DFT results

- WC-type NbN (space group P-6m2), tantalum dopant on a niobium site, 1 in 18: PET-OMat-S (machine-learned potential) substitution energy E_sub -0.15 eV
- Ga2AlP2As (space group P3m1), (11-20) surface, 7.8 Å film: DFT-PBEsol EA 4.27 eV
- NiO (101) surface (space group P42/mmc), 4.9 Å film: DFT-PBEsol work function 5.12 eV [experiment: NiO (Fm-3m): work function = 6.3 eV (photoemission spectroscopy)]
- ordered Ta0.5Nb0.5C (110) surface (space group P4/mmm), 4.4 Å film: DFT-PBEsol density of states within about 0.2 eV of the Fermi energy 0.357 states/eV per atom
- Pt2Mo-type Ni2V (010) surface (space group Immm), 3.5 Å film: PW91 density of states within about 0.2 eV of the Fermi energy 2.177 states/eV per atom
- ZnCdMgTe3 (11-20) surface (space group P3m1), 4.5 Å film: DFT-PBE IP 5.62 eV
- Ta3Hf2C5 (space group R-3m): PET-OMat-S (machine-learned potential) Hill-averaged shear modulus G_H 190.1 GPa, VRH Young's modulus 464.3 GPa, elastic modulus C11 518.4 GPa, elastic modulus C12 142.2 GPa, elastic modulus C13 170.8 GPa, elastic modulus C33 492.7 GPa
- ScGe2NbO8 (space group I-4m2): DFT-PBEsol static relative permittivity 18.5
- AgSe3 (space group Im-3m): MACE-MPA-0 (machine-learned potential) ΔE_f 0.03 eV per atom
- Cd4SSeTe2 (space group Pmm2): DFT-PBEsol theoretical VBM–CBM gap 0.43 eV
- ordered SnS0.2Se1.8 (space group P3m1), chlorine dopant on a selenium site (site 8 of 9), 1 in 27: PBEsol+D3(BJ) (remark: doubtful: it includes the strain energy of another functional's geometry) substitution energy E_sub -0.83 eV
- tetrataenite (NiFe), (110) surface plane, 8.7 Å film: r2SCAN+rVV10 density of states within about 0.2 eV of the Fermi energy 0.725 states/eV per atom, spin polarization around the Fermi energy -60.91 %, maximum spin magnetic moment on a single atom 3.159 Bohr magnetons
- HfSnO3 (space group R-3), 2D sheet, 1 layer: DFT (LDA) theoretical smallest direct gap 3.734 eV
- zinc-blende GaP (110) surface (space group F-43m), 3.8 Å film: MS2 IP 5.83 eV [experiment: ionisation energy = 5.98 eV (single crystal, (110) face, 1x1 surface)]
- LuS (10-10) surface (space group P63/mmc), 9.4 Å film: vdW-DF2 work function 3.41 eV
- ScOs2 (space group P63/mmc), (10-10) surface, 4.5 Å film: DFT-PBEsol surface energy γ 2.72 J/m²
- Nb2CN (space group R-3m), titanium dopant on a niobium site, 25% Ti: r2SCAN+SOC density of states within about 0.4 eV of the Fermi energy 0.331 states/eV per atom
- beta-ZrNCl: DFT-HSE06 theoretical smallest direct gap 3.259 eV [experiment: smallest direct gap = 3.4 eV (at an unstated temperature, by optical absorption)]
- AlInScN3 (space group P21/m): MACE-MPA-0+D3(BJ) (machine-learned potential) mean atomic volume 10.7 Å^3/atom
- rock-salt MgSe (space group Fm-3m), (001) surface, 8.2 Å film: SCAN theoretical smallest direct gap 2.995 eV [experiment: bulk MgSe (zinc blende, F-43m): band gap = 4.05 eV (300 K)]
- SnHgTi2 (110) surface (space group Pmmm), 9.7 Å film: DFT-PBEsol average nearest-neighbor distance ⟨d_NN⟩ 2.863 Å, film thickness (nucleus to nucleus) 8.035 Å, shortest interatomic distance d_min 2.830 Å
- Ga3In3P5As (space group Cm), zinc dopant on an indium site (next to 2 As and 2 P), 16.7% Zn: rev-vdW-DF2 theoretical largest gap near E_F 0.388 eV, theoretical HOMO-LUMO gap 0.000 eV
- α-Ga2O3 (space group R-3c), (0001) surface, 4.5 Å film: HSE06@PBE IP 7.47 eV
- B2 TiRu (110) surface (space group Pm-3m), 10.9 Å film: DFT-PBE work function 4.48 eV